{"compound": "Rb5AgO2S", "space_group": "P4/mmm", "method": "GW (G0W0 from PBE)", "calculated VBM–CBM gap [eV]": 2.70}
{"compound": "Cd4Bi2O", "space_group": "I4/mmm", "method": "MACE-MPA-0 (machine-learned potential)", "minimum optical phonon frequency ω_min at the Γ point (imaginary modes negative) [cm^-1]": 30.19}
{"compound": "B20 cobalt monogermanide", "space_group": "P213", "system": "+1.5% biaxial strain in the (111) plane", "method": "rVV10", "calculated VBM–CBM gap [eV]": 0.00, "experiment": "unstrained CoGe (P213): band gap = 0 eV (metallic, no gap)"}
{"compound": "LaCe5IrSe2", "space_group": "Amm2", "method": "MACE-MPA-0 (machine-learned potential)", "formation enthalpy [eV/atom]": -0.89}
{"compound": "Y3NbO7", "space_group": "Cmcm", "method": "DFT (r2SCAN)", "remark": "doubtful", "effective mass of electrons [m_0]": 1.91}
{"compound": "LuOH", "space_group": "F-43m", "method": "hybrid DFT (HSE06)", "calculated VBM–CBM gap [eV]": 5.06}
{"compound": "Mg3Zn4Te7", "space_group": "Cm", "method": "DFT (r2SCAN)", "vt (polycrystal) [km s⁻¹]": 1.994, "θD^el [K]": 211.9}
{"compound": "Co5GaC2", "space_group": "Immm", "method": "DFT (PBEsol)", "average DOS within approximately ±0.4 eV of the Fermi level [states/eV per atom]": 0.850, "largest local spin magnetic moment μ_spin [μ_B]": 0.916}
{"compound": "CuBSSe", "space_group": "Cc", "method": "DFT (r2SCAN)", "calculated smallest valence-to-conduction band gap at the same k-point [eV]": 1.655}
{"compound": "CaInVF6", "space_group": "P312", "system": "+2% uniaxial strain along [0001], other dimensions held", "method": "DFT (r2SCAN)", "largest local spin magnetic moment μ_spin [μ_B]": 1.857, "E_strained − E_unstrained [meV per atom]": -0.060, "stress along the uniaxial loading direction (positive for tension) [GPa]": 0.504}
{"compound": "Mg2PbSnS4", "space_group": "P2/m", "method": "M06-SX", "calculated VBM–CBM gap [eV]": 1.21}
{"compound": "Pd2PtAl2", "space_group": "C2", "method": "DFT (r2SCAN)", "ρ_calc [g/cc]": 10.07, "mean nearest-neighbour (NN) spacing [Å]": 2.462, "a-axis length [Å]": 8.423, "unit cell dimension b [Å]": 7.154, "c-axis lattice parameter [Å]": 5.183, "interaxial angle β in the conventional cell [deg]": 102.7}
{"compound": "KGaBiH", "space_group": "P3m1", "method": "hybrid DFT (HSE06)", "volume [Å3/atom]": 26.4}
{"compound": "YIn3B4O12", "space_group": "R32", "system": "at 16 GPa", "method": "DFT (r2SCAN)", "volume [Å3/atom]": 10.3}
{"compound": "CsNa2TaSe3O", "space_group": "Cm", "method": "hybrid DFT (HSE06)", "calculated VBM–CBM gap [eV]": 3.42}
{"compound": "CaSnBr4", "space_group": "C2/m", "method": "DFT-LDA", "effective mass of electrons [m_0]": 0.51}
{"compound": "SrYMg4Co2", "space_group": "Amm2", "method": "DFT (PBEsol)", "average DOS within approximately ±0.2 eV of the Fermi level [states/eV per atom]": 0.815}
{"compound": "Mo3S4Se2", "space_group": "Cm", "method": "r2SCAN+D3(BJ)", "formation enthalpy [eV/atom]": -0.95}
{"compound": "Al", "space_group": "Im-3m", "system": "at 2.5 GPa", "method": "DFT (r2SCAN)", "volume [Å3/atom]": 15.7, "experiment": "Al (Fm-3m) at ambient pressure: volume = 16.41 Å³/atom (diffraction)"}
{"compound": "Cs2LiFeC6N6", "space_group": "Fm-3m", "method": "DFT (PBEsol)", "average DOS within approximately ±0.4 eV of the Fermi level [states/eV per atom]": 0.260, "spin polarization near the Fermi level [%]": -91.90, "largest local spin magnetic moment μ_spin [μ_B]": 0.866}
{"compound": "phosphorus(III) fluoride", "space_group": "Ama2", "method": "evGW@r2SCAN", "calculated smallest valence-to-conduction band gap at the same k-point [eV]": 11.59, "median optical transition energy [eV]": 18.55}
{"compound": "La3SnC2", "space_group": "I4/mmm", "method": "MACE-MPA-0 (machine-learned potential)", "polycrystalline shear modulus in the Voigt-Reuss-Hill approximation [GPa]": 24.96, "polycrystalline Young's modulus (Hill) [GPa]": 66.07, "single-crystal elastic constant C11 [GPa]": 119.6, "single-crystal elastic constant C12 [GPa]": 95.14, "single-crystal elastic constant C13 [GPa]": 20.71, "single-crystal elastic constant C33 [GPa]": 86.85}
{"compound": "Ni7GaAs2", "space_group": "I4/mmm", "system": "+2% biaxial strain in the (001) plane", "method": "MACE-MPA-0 (machine-learned potential)", "volume [Å3/atom]": 12.8}
{"compound": "MnSn2TaO8", "space_group": "Immm", "method": "DFT (PBEsol)", "volume [Å3/atom]": 11.6}